crystal; symmetry; system; theory; remark; result; measured
ferberite (FeWO₄); -; -0.8% uniaxial strain along [001]; DFT-PBE; -; "lattice parameter a 4.735 Å; length of lattice vector b 5.757 Å; c-axis length 4.950 Å; volumetric mass density 7.474 g/cm3; nearest-neighbor distance averaged over all atoms 1.906 Å; distance from oxygen to the closest atom in its first coordination shell 1.827 Å"; "FeWO4 (P2/c): a = 4.742, b = 5.716, c = 4.971 Å (single crystal, 300 K, single-crystal XRD, on the paper's own axes); unstrained FeWO4 (ferberite, P2/c): density 7.549 g/cm³ (single crystal, calculated from unit cell)"
rock-salt SrS; Fm-3m; -; PBEsol+D3(BJ); -; cell volume per atom 25.6 Å³ per atom; volume 27.26 Å³/atom (diffraction)
Sb₂Se₃; #62; -1% uniaxial strain along [001]; HSE06@PBE; -; calculated E_g (direct) 1.220 eV; unstrained Sb2Se3 (orthorhombic, Pnma): smallest direct gap 1.17 eV (298 K)
ZrCoBi; F-43m; -; DFT-r2SCAN; -; cell volume per atom 19.7 Å³ per atom; -
Zn4TeSe3; P-43m; -; HSE06@PBE; -; calculated energy band gap 1.95 eV; -
ordered Ta₀.₇₅Nb₀.₂₅C; #12; C2/m order with 46% unlike pairs; MACE-MPA-0 (machine-learned potential); -; ΔH_f -0.62 eV/atom; -
SnGeSi₆O₁₆; #5; +1% biaxial strain in the (010) plane; DFT-PBEsol; -; "direction-averaged hole mass m_h (harmonic mean) 3.195 m_0; strain energy E_s 0.148 meV atom⁻¹; mean in-plane stress σ_∥ (positive = tensile) 0.384 GPa"; -
tetragonal BaTiO₃; -; -1.5% biaxial strain in the (100) plane; DFT-PBEsol; -; lowest ω_opt(Γ) (< 0 if imaginary) -186.7 cm⁻¹; -
In₃AlP₂N₂; #8; -; DFT-r2SCAN; -; ΔH_f -0.20 eV/atom; -
Ti₂MoAl₅; #25; -; revTPSS; doubtful: it includes the strain energy of another functional's geometry; ΔH_f -0.33 eV/atom; -
ordered Ga₀.₁₂₅Al₀.₈₇₅As; #115; +3% biaxial strain in the (001) plane, other dimensions held; DFT (LDA); -; calculated E_g (direct) 1.149 eV; -
CaCo₂O₄; #59; -; PBE+U; -; calculated E_g (direct) 2.537 eV; -
GaTe; -; 2D sheet, on the lattice of GaSe; PW91; -; E_vac − E_VBM 4.33 eV; -
HfGeO₄; #113; -; DFT-PBE; -; calculated energy band gap 2.29 eV; -
RbKCu₂O₄; #38; +1.6% biaxial strain in the (001) plane, other dimensions held; DFT-PBEsol; -; "nearest-neighbor distance averaged over all atoms 2.057 Å; distance from rubidium to the closest atom in its first coordination shell 2.750 Å; largest Rb–ligand distance in the first coordination shell 2.921 Å"; -
Cs₂AgCrF₆; #164; -; DFT-r2SCAN; -; net magnetic moment μ 0.30 μB/atom; -
ordered Ta₀.₅Nb₀.₅P; #187; -; DFT-PBEsol; -; ΔH_f -1.05 eV/atom; -
ordered Ge₀.₂₅Si₀.₇₅O₂; #47; +1.6% biaxial strain in the (001) plane; rigid-ion Morse (force field); -; "strain energy E_s 8.949 meV atom⁻¹; mean in-plane stress σ_∥ (positive = tensile) 10.10 GPa"; -
CoCuAl2; P4/mmm; -; DFT-PBEsol; without LO-TO splitting; highest Γ-point phonon frequency 363 cm⁻¹; -
LiPF₆; #148; +2% biaxial strain in the (0001) plane; DFT-PBE; doubtful; direction-averaged hole mass m_h (harmonic mean) 6.513 m_0; -
Ni₂MnIn; #225; -; DFT-PBE; -; net magnetic moment μ 1.07 μB/atom; saturation moment per atom 1.1 μB (powder, ground-state spontaneous magnetisation)
Pb₂ZnO₃; #71; -; DFT-PBE; -; "volumetric mass density 9.098 g/cm3; nearest-neighbor distance averaged over all atoms 2.222 Å; lattice parameter a 3.578 Å; length of lattice vector b 4.034 Å; c-axis length 13.35 Å; average distance from the Zn site to its 4 nearest neighbors 2.034 Å"; -
Mg₅Cd₂O₇; #12; -; DFT-PBEsol; -; cell volume per atom 10.5 Å³ per atom; -
Ti2CSn MAX phase; P63/mmc; -0.8% biaxial strain in the (0001) plane; DFT-PBEsol; -; ε_zz (z normal to the (0001) plane) 0.464 %; -
fcc K; -; -; PBE+D3(BJ); -; elastic stiffness coefficient c44 3.13 GPa; -
ordered CuCl₀.₅I₀.₅; #166; -; DFT-PBEsol; -; cell volume per atom 19.3 Å³ per atom; -
HfZrS₃Se; #156; +1% uniaxial strain along [0001]; PBE+D3(BJ); -; electron band mass 0.49 m_0; -
zinc-blende ZnSe; -; +2% biaxial strain in the (111) plane; GLLB-SC; -; calculated energy band gap 1.80 eV; unstrained ZnSe (cubic, F-43m): band gap 2.8 eV
MgCdTe2; I-42d; +3% uniaxial strain along [001]; PBE0; -; calculated energy band gap 2.96 eV; -
cubic Ba2BiTaO6; Fm-3m; -; PET-OMat-S (machine-learned potential); -; cell volume per atom 16.4 Å³ per atom; -
IrCu; R-3m; started as CuPt type; PET-OMat-S (machine-learned potential); -; ΔH_f 0.09 eV/atom; -
PbZrN₂; #156; -; PBE+D3(BJ); -; electron band mass 0.38 m_0; -